{"compound": "tetragonal LiRu2Tl", "space_group": "I4/mmm", "method": "SevenNet-l3i5 (machine-learned potential)", "remark": "without LO-TO splitting", "top zone-centre optical mode [cm^-1]": 439}
{"compound": "hexagonal NbS4W", "space_group": "P-6m2", "method": "GFN1-xTB (tight binding)", "elastic stiffness constant C33 [GPa]": 90.70, "elastic stiffness constant C44 [GPa]": 3.78}
{"compound": "W3Mo5N8", "space_group": "P3m1", "system": "+0.8% uniaxial strain along [0001]", "method": "r²SCAN", "unit cell dimension a [angstrom]": 2.845, "lattice constant c [angstrom]": 23.16, "density [g/cm^3]": 11.70, "nearest-neighbor distance averaged over all atoms [angstrom]": 2.157, "shortest N–X distance (X in the first shell) [angstrom]": 2.126, "longest N bond length in the first coordination shell [angstrom]": 2.271}
{"compound": "monoclinic SSe5Zn6", "space_group": "Cm", "method": "optB88-vdW", "formation energy from the elements [eV per atom]": -0.71}
{"compound": "wurtzite magnesium monoxide", "method": "rigid-ion Morse (force field)", "elastic stiffness constant C44 [GPa]": 40.75, "Poisson's ratio (Voigt–Reuss–Hill average)": 0.388, "longitudinal wave speed cL in a polycrystal [km/s]": 7.415, "transverse elastic wave velocity in the polycrystal [km/s]": 3.178, "θD from elastic constants [K]": 466.3, "experiment": "MgO (Fm-3m): longitudinal speed of sound 9.5 km/s (298 K), transverse speed of sound 6.041 km/s; MgO (periclase, Fm-3m): Poisson's ratio 0.182 (298 K, isotropic average from single crystal, ultrasonic interferometry), Debye temperature 940 K (approximate value)"}
{"compound": "monoclinic La4OS5", "space_group": "Cm", "system": "-3.6% biaxial strain in the (001) plane", "method": "PBE", "cell volume per atom [A^3/atom]": 25.0}
{"compound": "rhombohedral ClNPb2", "space_group": "R-3m", "system": "at 3 GPa", "method": "PBE", "cell volume per atom [A^3/atom]": 22.0}
{"compound": "monoclinic Hf3Se8Ti", "space_group": "C2/m", "method": "LDA", "⟨dNN⟩ (Ti site, 6-fold coordination) [angstrom]": 2.529}
{"compound": "PbSi2C2Sn", "space_group": "P3m1", "method": "PET-OMAD-S (machine-learned potential)", "remark": "without LO-TO splitting", "top zone-centre optical mode [cm^-1]": 834}
{"compound": "LiCl", "space_group": "I4/mmm", "method": "rev-vdW-DF2", "electron effective mass [m_e]": 0.53}
{"compound": "Hf2S10Ti2Zr", "system": "2D slab, -0.5% uniaxial strain in its plane, at right angles to a shortest lattice vector", "method": "PBEsol", "unit cell dimension a [angstrom]": 6.098, "b lattice parameter [angstrom]": 17.49, "nearest-neighbor distance averaged over all atoms [angstrom]": 2.449, "out-of-plane distance between the outermost atoms [angstrom]": 2.898, "shortest S–X distance (X in the first shell) [angstrom]": 2.421, "longest S bond length in the first coordination shell [angstrom]": 2.535}
{"compound": "HfZrS4", "system": "sheet, +3.6% uniaxial strain along a shortest lattice vector", "method": "LDA", "calculated band gap [eV]": 1.12}
{"compound": "monoclinic Mn2MoO7Sn", "space_group": "Cm", "system": "+2% biaxial strain in the (001) plane", "method": "PBE", "remark": "doubtful", "harmonic mean of the directional hole effective masses [m_e]": 2.375}
{"compound": "cubic Ir2Sb", "space_group": "Fm-3m", "method": "AM05", "formation energy from the elements [eV per atom]": 0.23}
{"compound": "monoclinic LiMn4O10Tl", "space_group": "Pm", "method": "PBE+U", "formation energy from the elements [eV per atom]": -1.53}
{"compound": "trigonal SnTe4Zr", "space_group": "P-3m1", "system": "-0.5% biaxial strain in the (0001) plane", "method": "r²SCAN+rVV10", "average DOS within approximately ±0.2 eV of the Fermi level [states/eV per atom]": 0.257}
{"compound": "monoclinic GeNi4Si3", "space_group": "Pm", "method": "LAK", "average DOS within approximately ±0.2 eV of the Fermi level [states/eV per atom]": 0.255}
{"compound": "hexagonal BNi6Si2", "space_group": "P-62m", "system": "+0.75% shear strain between [1-100] and [11-20]", "method": "PBE", "average DOS within approximately ±0.2 eV of the Fermi level [states/eV per atom]": 0.441, "strain-induced change in total energy [meV atom⁻¹]": 0.159, "shear component of the stress tensor [GPa]": 0.627}
{"compound": "tetragonal STeZn2", "space_group": "P-4m2", "system": "-3% biaxial strain in the (001) plane", "method": "PBE", "remark": "doubtful", "direction-averaged optical dielectric constant": 7.756}
{"compound": "tetragonal AuNa4Tl3", "space_group": "P-4m2", "method": "WC", "average DOS within approximately ±0.2 eV of the Fermi level [states/eV per atom]": 0.378}
{"compound": "orthorhombic CN3Ti4", "space_group": "Pmmm", "system": "at 12 GPa", "method": "PBEsol", "calculated band gap [eV]": 0.00}
{"compound": "cubic CdCu", "space_group": "Pm-3m", "system": "+1.5% biaxial strain in the (001) plane", "method": "PBEsol", "lowest optical phonon frequency at Γ (imaginary shown as negative) [cm^-1]": 162.0}
{"compound": "rhombohedral As2In5Sb3", "space_group": "R3m", "method": "PET-OMat-S (machine-learned potential)", "bulk modulus B [GPa]": 40}
{"compound": "CdSn2CuO4", "space_group": "P4mm", "system": "at 1 GPa", "method": "optB88-vdW", "remark": "doubtful", "average DOS within approximately ±0.2 eV of the Fermi level [states/eV per atom]": 0.192}
{"compound": "LiInS2", "space_group": "R3m", "method": "RPBE", "electron effective mass [m_e]": 0.21}
{"compound": "trigonal MgS4Zn3", "space_group": "P3m1", "system": "+3% biaxial strain in the (0001) plane", "method": "PBEsol", "calculated minimum direct band gap [eV]": 2.038, "experiment": "Zn0.75Mg0.25S (alloy, P63mc): band gap 3.95 eV (film, 300 K, optical transmission)"}
{"compound": "tetragonal GaN2Sc", "space_group": "P4/mmm", "method": "LDA", "density [g/cm^3]": 5.804, "nearest-neighbor distance averaged over all atoms [angstrom]": 2.163, "unit cell dimension a [angstrom]": 3.059, "lattice constant c [angstrom]": 4.363, "⟨dNN⟩ (Ga site, 6-fold coordination) [angstrom]": 2.169}
{"compound": "monoclinic Al4AsP3", "space_group": "Cm", "system": "-1.2% uniaxial strain along [010]", "method": "PBE", "harmonic mean of the directional hole effective masses [m_e]": 0.317, "strain-induced change in total energy [meV atom⁻¹]": 1.204, "σ (uniaxial, tension positive) [GPa]": -1.470}
{"compound": "Al3B5As8", "space_group": "Cm", "system": "+1% biaxial strain in the (010) plane", "method": "LDA", "average DOS within approximately ±0.4 eV of the Fermi level [states/eV per atom]": 0.142, "strain-induced change in total energy [meV atom⁻¹]": 1.948, "average in-plane stress (tensile positive) [GPa]": 1.694}
{"compound": "tetragonal Ga2PSb", "space_group": "P-4m2", "system": "on the lattice of In2PSb", "method": "PBEsol", "nearest-neighbor distance averaged over all atoms [angstrom]": 2.646, "⟨dNN⟩ (Ga site, 4-fold coordination) [angstrom]": 2.687}
{"compound": "Ga2Al3Sb5", "space_group": "Cm", "system": "-1.5% biaxial strain in the (001) plane", "method": "PBE", "electron effective mass [m_e]": 0.05}
{"compound": "tetragonal Hg5S2Se2Te", "space_group": "I-4m2", "method": "PBE", "formation energy from the elements [eV per atom]": -0.15}